## Fe2Ni3 in I4/mmm
r2SCAN results
lattice constant a: 2.498 Å
lattice constant c: 17.64 Å
density: 8.678 g/cm³
mean distance to the nearest neighbour: 2.485 Å

## tetragonal silver aluminum ditelluride (AgAlTe2) in No. 122, at 4 GPa
r2SCAN results
lattice constant a: 6.230 Å
lattice constant c: 11.78 Å
density: 5.666 g/cm³
mean distance to the nearest neighbour: 2.616 Å
shortest distance from Ag to its first shell of neighbours: 2.722 Å
longest distance from Ag to its first shell of neighbours: 2.722 Å
experiment: AgAlTe2 (chalcopyrite, I-42d) at ambient pressure: a = 6.309, c = 11.85 Å (298 K)

## orthorhombic Mg3TaN3 in No. 63, -2% (100) biaxial strain
r2SCAN results
lattice constant a: 7.967 Å
lattice constant b: 10.39 Å
lattice constant c: 4.337 Å
density: 5.476 g/cm³
mean distance to the nearest neighbour: 2.021 Å
shortest distance from N to its first shell of neighbours: 1.921 Å

## cubic Ru2Si in No. 225, at 4 GPa
PBEsol results
lattice constant a: 5.538 Å
density: 9.003 g/cm³
mean distance to the nearest neighbour: 2.398 Å
shortest distance from Si to its first shell of neighbours: 2.398 Å
longest distance from Si to its first shell of neighbours: 2.398 Å
change in volume: -1.610 %
experiment: Ru2Si (orthorhombic, Pnma) at ambient pressure: density = 9.75 g/cm³

## orthorhombic Mg5S3SeTe in No. 44
r2SCAN results
lattice constant a: 4.176 Å
lattice constant b: 4.176 Å
lattice constant c: 29.07 Å
density: 2.779 g/cm³
mean distance to the nearest neighbour: 2.513 Å
shortest distance from Te to its first shell of neighbours: 2.736 Å

## D019 Ni3In, -1.6% uniaxial deformation along [1-100]
r2SCAN results
lattice constant a: 5.235 Å
lattice constant c: 4.197 Å
density: 9.588 g/cm³
mean distance to the nearest neighbour: 2.505 Å
shortest distance from Ni to its first shell of neighbours: 2.467 Å
longest distance from Ni to its first shell of neighbours: 2.853 Å
experiment: unstrained Ni3In (Ni3Sn type, P63/mmc): a = 5.32 Å

## 1T-manganese diselenide in No. 164, +0.75% (0001) biaxial strain
r2SCAN+rVV10 results
lattice constant a: 3.599 Å
lattice constant c: 5.611 Å
density: 5.616 g/cm³
mean distance to the nearest neighbour: 2.492 Å
shortest distance from Se to its first shell of neighbours: 2.492 Å
longest distance from Se to its first shell of neighbours: 2.492 Å

## Cu3Rh in Immm
r2SCAN results
lattice constant a: 3.691 Å
lattice constant b: 3.687 Å
lattice constant c: 7.144 Å
density: 10.03 g/cm³
mean distance to the nearest neighbour: 2.566 Å
mean distance from Rh to its 12 nearest neighbours: 2.581 Å

## Rb3K3TeS2Se3 in R3, +0.75% uniaxial strain along [1-100]
HSE06 results
lattice constant a: 9.239 Å
lattice constant c: 18.54 Å
density: 2.933 g/cm³
mean distance to the nearest neighbour: 2.872 Å
shortest distance from Rb to its first shell of neighbours: 3.519 Å
longest distance from Rb to its first shell of neighbours: 4.488 Å

## monoclinic BeCdSe2 in No. 8, at 1.5 GPa
r2SCAN results
lattice constant a: 12.96 Å
lattice constant b: 3.878 Å
lattice constant c: 7.019 Å
density: 5.319 g/cm³
mean distance to the nearest neighbour: 2.325 Å
shortest distance from Cd to its first shell of neighbours: 2.609 Å

## InGaY2N4 in R3m
r2SCAN results
lattice constant a: 3.550 Å
lattice constant c: 34.87 Å
density: 5.478 g/cm³
mean distance to the nearest neighbour: 2.118 Å
shortest distance from Ga to its first shell of neighbours: 1.925 Å
longest distance from Ga to its first shell of neighbours: 2.126 Å

## trigonal AlAsSiS in No. 156
HSE06+D3 results
lattice constant a: 3.627 Å
lattice constant c: 8.015 Å
density: 2.946 g/cm³
mean distance to the nearest neighbour: 2.338 Å
mean distance from S to its 3 nearest neighbours: 2.312 Å

## tetragonal ScMnAsO in No. 129, +0.5% (001) biaxial strain
r2SCAN results
lattice constant a: 3.828 Å
lattice constant c: 8.460 Å
density: 5.112 g/cm³
mean distance to the nearest neighbour: 2.306 Å
shortest distance from As to its first shell of neighbours: 2.490 Å
longest distance from As to its first shell of neighbours: 2.490 Å

## NaLiSrBr4 in Cm, at 2 GPa
HSE06 results
lattice constant a: 14.63 Å
lattice constant b: 4.421 Å
lattice constant c: 6.587 Å
density: 3.609 g/cm³
mean distance to the nearest neighbour: 2.658 Å
shortest distance from Na to its first shell of neighbours: 2.725 Å

## monoclinic strontium molybdenum trioxide (SrMoO3) in No. 12
r2SCAN results
lattice constant a: 7.928 Å
lattice constant b: 7.945 Å
lattice constant c: 5.614 Å
density: 6.142 g/cm³
mean distance to the nearest neighbour: 2.138 Å
β of the conventional cell: 134.9 °
experiment: SrMoO3 (perovskite, Pm-3m): density = 6.12 g/cm³ (from unit-cell volume)

## rhombohedral ordered Mg0.5Zn0.5Se in No. 160, at 3 GPa
r2SCAN results
lattice constant a: 4.033 Å
lattice constant c: 19.84 Å
density: 4.414 g/cm³
mean distance to the nearest neighbour: 2.447 Å
shortest distance from Se to its first shell of neighbours: 2.422 Å
longest distance from Se to its first shell of neighbours: 2.531 Å

## monoclinic PtAu2 in No. 12
r2SCAN results
lattice constant a: 9.072 Å
lattice constant b: 4.033 Å
lattice constant c: 5.781 Å
density: 19.52 g/cm³
mean distance to the nearest neighbour: 2.847 Å
β of the conventional cell: 108.7 °

## B2 MnPd
r2SCAN results
remark: not the ground state
lattice constant a: 3.111 Å
density: 8.901 g/cm³
mean distance to the nearest neighbour: 2.694 Å
shortest distance from Pd to its first shell of neighbours: 2.694 Å
longest distance from Pd to its first shell of neighbours: 2.694 Å
experiment: a = 3.16 Å (β, CsCl type, approximate)

## tetragonal Li2InGaO4 in No. 82, at 12 GPa
HSE06 results
lattice constant a: 4.321 Å
lattice constant c: 9.049 Å
density: 5.158 g/cm³
mean distance to the nearest neighbour: 1.866 Å
shortest distance from O to its first shell of neighbours: 1.829 Å
longest distance from O to its first shell of neighbours: 2.017 Å

## rhombohedral CsCu2BiCl6 in No. 148
r2SCAN results
lattice constant a: 6.877 Å
lattice constant c: 24.37 Å
density: 3.402 g/cm³
mean distance to the nearest neighbour: 2.399 Å
shortest distance from Cu to its first shell of neighbours: 2.221 Å
longest distance from Cu to its first shell of neighbours: 2.221 Å

## AgGaI4 in I-4
r2SCAN results
lattice constant a: 6.497 Å
lattice constant c: 11.68 Å
density: 4.618 g/cm³
mean distance to the nearest neighbour: 2.619 Å

## hafnon (hafnium(IV) silicate)
r2SCAN results
lattice constant a: 6.582 Å
lattice constant c: 5.972 Å
density: 6.947 g/cm³
mean distance to the nearest neighbour: 1.705 Å
mean distance from Si to its 4 nearest neighbours: 1.623 Å
experiment: a = 6.57, c = 5.96 Å (hafnon), density = 6.97 g/cm³ (hafnon, calculated from X-ray cell, synthetic)

## trigonal Mo2Ge in No. 162
r2SCAN results
lattice constant a: 5.799 Å
lattice constant c: 5.739 Å
density: 7.883 g/cm³
mean distance to the nearest neighbour: 2.403 Å
mean distance from Ge to its 6 nearest neighbours: 2.557 Å

## orthorhombic Al3BP3As in No. 25, +1% (001) biaxial strain
r2SCAN results
lattice constant a: 3.745 Å
lattice constant b: 7.589 Å
lattice constant c: 5.295 Å
density: 2.865 g/cm³
mean distance to the nearest neighbour: 2.216 Å
shortest distance from B to its first shell of neighbours: 2.020 Å

## tetragonal Rh4Ni in No. 87
r2SCAN results
lattice constant a: 5.926 Å
lattice constant c: 3.741 Å
density: 11.89 g/cm³
mean distance to the nearest neighbour: 2.632 Å
shortest distance from Ni to its first shell of neighbours: 2.642 Å
longest distance from Ni to its first shell of neighbours: 2.647 Å

## monoclinic WSSe in No. 8
r2SCAN+D3(BJ) results
lattice constant a: 12.90 Å
lattice constant b: 3.234 Å
lattice constant c: 5.586 Å
density: 8.461 g/cm³
mean distance to the nearest neighbour: 2.442 Å
mean distance from W to its 6 nearest neighbours: 2.466 Å

## tetragonal Y3Fe2Zn in No. 123
PBEsol results
lattice constant a: 3.393 Å
lattice constant c: 10.27 Å
density: 6.236 g/cm³
mean distance to the nearest neighbour: 2.922 Å

## tetragonal SrPtGe3 in No. 107
r2SCAN results
lattice constant a: 4.511 Å
lattice constant c: 10.12 Å
density: 8.074 g/cm³
mean distance to the nearest neighbour: 2.665 Å
experiment: a = 4.486, c = 10.136 Å (X-ray powder diffraction)

## PtIn2 in Fm-3m
r2SCAN results
lattice constant a: 6.406 Å
density: 10.73 g/cm³
mean distance to the nearest neighbour: 2.774 Å
shortest distance from Pt to its first shell of neighbours: 2.774 Å
longest distance from Pt to its first shell of neighbours: 2.774 Å
experiment: a = 6.36 Å (CaF2 type), density = 10.94 g/cm³ (damiaoite)

## rhombohedral CdZnIn4O8 in No. 160
HSE06 results
lattice constant a: 6.447 Å
lattice constant c: 15.44 Å
density: 6.855 g/cm³
mean distance to the nearest neighbour: 2.115 Å
shortest distance from In to its first shell of neighbours: 2.095 Å
longest distance from In to its first shell of neighbours: 2.216 Å

## trigonal MgCd2S2Te in No. 156, at 3 GPa
HSE06 results
lattice constant a: 4.188 Å
lattice constant c: 10.37 Å
density: 4.649 g/cm³
mean distance to the nearest neighbour: 2.537 Å
shortest distance from Te to its first shell of neighbours: 2.719 Å
longest distance from Te to its first shell of neighbours: 2.739 Å

## hexagonal beryllium monoxide (BeO) in No. 176, at 6 GPa
r2SCAN results
lattice constant a: 6.323 Å
lattice constant c: 2.725 Å
density: 2.641 g/cm³
mean distance to the nearest neighbour: 1.559 Å
shortest distance from O to its first shell of neighbours: 1.559 Å
longest distance from O to its first shell of neighbours: 1.724 Å
experiment: BeO (wurtzite, P63mc) at ambient pressure: density = 3.02 g/cm³ (ceramic, 298 K)